First-principles data

HSE06@PBE run on Hg1 S2 Zn1 (#156), (10-10) biaxial strain, ε_∥ = +1%, ε_⊥ = 0 finished: theoretical band gap = 1.37 eV
HSE06 run on Al1 Cu2 Ga1 O4 (#164) finished: theoretical band gap = 2.67 eV; vs expt.: CuAl0.5Ga0.5O2 (alloy, R-3m): band gap = 2.84 eV (optical absorption)
HSE06@PBE run on Mg1 O2 Zn1 (#12), uniaxially strained by -1.2% along [100] finished: theoretical band gap = 4.09 eV; vs expt.: Mg0.5Zn0.5O (alloy): band gap = 4.5 eV (film, metastable solid solution)
HSE06@PBE run on silica (#56) finished: theoretical band gap = 7.47 eV; vs expt.: SiO2 (phase not stated): band gap = 9.0 eV (indirect)